{"compound": "GaAlNP", "space_group": "R3m", "system": "magnesium-for-gallium substitution, 25% Mg", "method": "r2SCAN", "cell parameter a [Å]": 3.409, "cell length c [Å]": 17.99, "mean dopant–nearest-neighbour distance [Å]": 1.963, "ΔV/V (per-atom volumes) [%]": -0.303}
{"compound": "Ni4Si3Ge", "space_group": "Pm", "system": "zinc-for-silicon substitution (next to 2 Ge and 6 Ni), 16.7% Zn", "method": "PBEsol", "cell parameter a [Å]": 5.317, "unit-cell parameter b [Å]": 3.180, "cell length c [Å]": 5.787, "avg. dopant–NN distance (8 neighbors) [Å]": 2.521, "ΔV/V (per-atom volumes) [%]": 0.695}
{"compound": "indium monophosphide", "space_group": "I-4m2", "system": "under -1.5% of biaxial strain in the (001) plane", "method": "PBE", "cell parameter a [Å]": 4.147, "cell length c [Å]": 6.033}
{"compound": "WGeSi", "space_group": "Cmcm", "method": "PBEsol", "cell parameter a [Å]": 4.610, "unit-cell parameter b [Å]": 8.011, "cell length c [Å]": 4.603, "density ρ [g cm⁻³]": 11.12, "⟨d_NN⟩ [Å]": 2.633, "minimum distance between any two atoms [Å]": 2.632}
{"compound": "ScAl3O6", "space_group": "R3", "system": "Zr substituting for Sc, 1 in 4", "method": "PBE", "cell parameter a [Å]": 4.979, "cell length c [Å]": 13.37, "avg. dopant–NN distance (6 neighbors) [Å]": 2.168, "ΔV/V (per-atom volumes) [%]": 0.904}
{"compound": "delafossite PdCrO2", "method": "PBE", "remark": "not the ground state", "cell parameter a [Å]": 2.973, "cell length c [Å]": 18.12, "expt.": "a = 2.923, c = 18.093 Å (delafossite, 300 K, hexagonal setting, synchrotron X-ray powder diffraction)"}
{"compound": "titanium monosilicide", "space_group": "Cmmm", "system": "under +1.2% of biaxial strain in the (100) plane", "method": "PBEsol", "cell parameter a [Å]": 3.570, "unit-cell parameter b [Å]": 4.176, "cell length c [Å]": 3.831}
{"compound": "SnGe3SSe3", "space_group": "Pm", "method": "r2SCAN+rVV10", "cell parameter a [Å]": 4.557, "unit-cell parameter b [Å]": 3.832, "cell length c [Å]": 10.94}
{"compound": "TaSiC2", "space_group": "P3m1", "method": "PBE", "cell parameter a [Å]": 3.238, "cell length c [Å]": 10.96}
{"compound": "germanium", "space_group": "P-3m1", "system": "under -2% of biaxial strain in the (0001) plane", "method": "PBE", "cell parameter a [Å]": 3.983, "cell length c [Å]": 6.738}
{"compound": "Sc5InN6", "space_group": "C2/m", "system": "sulfur-for-nitrogen substitution (next to 1 In and 5 Sc), 1 in 12", "method": "PBEsol", "cell parameter a [Å]": 16.72, "unit-cell parameter b [Å]": 3.227, "cell length c [Å]": 5.582, "avg. dopant–NN distance (6 neighbors) [Å]": 2.430, "ΔV/V (per-atom volumes) [%]": 4.128}
{"compound": "Cd4Se3Te", "space_group": "P4/mmm", "system": "Sb substituting for Te, 1 in 4", "method": "r2SCAN", "cell parameter a [Å]": 4.098, "cell length c [Å]": 11.60, "avg. dopant–NN distance (6 neighbors) [Å]": 2.916, "ΔV/V (per-atom volumes) [%]": -0.243}
{"compound": "CrB-type niobium monoboride", "space_group": "Cmcm", "system": "nitrogen-for-boron substitution, 1 in 14", "method": "PBEsol", "cell parameter a [Å]": 3.243, "unit-cell parameter b [Å]": 8.877, "cell length c [Å]": 3.144, "avg. dopant–NN distance (2 neighbors) [Å]": 2.061, "ΔV/V (per-atom volumes) [%]": 0.783}
{"compound": "Y5Ir3", "space_group": "P4/ncc", "system": "zirconium-for-yttrium substitution (10-fold site), 1 in 20", "method": "r2SCAN", "cell parameter a [Å]": 10.87, "cell length c [Å]": 6.361, "avg. dopant–NN distance (10 neighbors) [Å]": 3.076, "ΔV/V (per-atom volumes) [%]": -0.753}
{"compound": "YScInN3", "space_group": "P3m1", "method": "r2SCAN", "cell parameter a [Å]": 3.339, "cell length c [Å]": 8.015}
{"compound": "PdPtGe", "space_group": "P1", "method": "PBE", "cell parameter a [Å]": 3.536, "unit-cell parameter b [Å]": 6.742, "cell length c [Å]": 6.781}
{"compound": "HfZrSi2O8", "space_group": "P-4m2", "system": "N substituting for O (site 1 of 4), 12.5% N", "method": "r2SCAN", "cell parameter a [Å]": 3.723, "cell length c [Å]": 9.905, "avg. dopant–NN distance (2 neighbors) [Å]": 1.885, "ΔV/V (per-atom volumes) [%]": 1.302}
{"compound": "WSiC2", "space_group": "P3m1", "system": "bismuth-for-silicon substitution (site 1 of 2), 1 in 8", "method": "PBEsol", "cell parameter a [Å]": 3.146, "cell length c [Å]": 11.09, "avg. dopant–NN distance (4 neighbors) [Å]": 2.186, "ΔV/V (per-atom volumes) [%]": 3.529}
{"compound": "3C-carborundum", "system": "aluminum-for-silicon substitution, 1 in 27", "method": "PBEsol", "cell parameter a [Å]": 4.366, "avg. dopant–NN distance (4 neighbors) [Å]": 1.976, "ΔV/V (per-atom volumes) [%]": 0.616}
{"compound": "Ge3Sn", "space_group": "P3m1", "system": "Mn substituting for Ge (next to 1 Ge and 3 Sn), 1 in 27", "method": "PBEsol", "cell parameter a [Å]": 4.117, "cell length c [Å]": 6.949, "avg. dopant–NN distance (4 neighbors) [Å]": 2.521, "ΔV/V (per-atom volumes) [%]": -0.646}
{"compound": "2H-CuGaO2", "space_group": "P63/mmc", "method": "PBEsol", "cell parameter a [Å]": 2.969, "cell length c [Å]": 11.42}
{"compound": "cubic elpasolite Rb2KVF6", "method": "PBEsol", "cell parameter a [Å]": 8.785, "expt.": "a = 8.855 Å (diffraction)"}
{"compound": "Pb4SeS3", "system": "isolated sheet", "method": "PBE", "cell parameter a [Å]": 3.971, "⟨d_NN⟩ [Å]": 2.707, "geometric thickness (center to center of the outermost atoms) [Å]": 1.615, "average distance from Se to its 3 nearest neighbors [Å]": 2.810, "average distance from S to its 3 nearest neighbors [Å]": 2.695}
{"compound": "Zr5CN4", "space_group": "C2/m", "method": "PBEsol", "cell parameter a [Å]": 10.73, "unit-cell parameter b [Å]": 3.236, "cell length c [Å]": 7.929, "density ρ [g cm⁻³]": 7.265, "⟨d_NN⟩ [Å]": 2.270, "angle between the a and c axes of the conventional cell [degrees]": 119.5}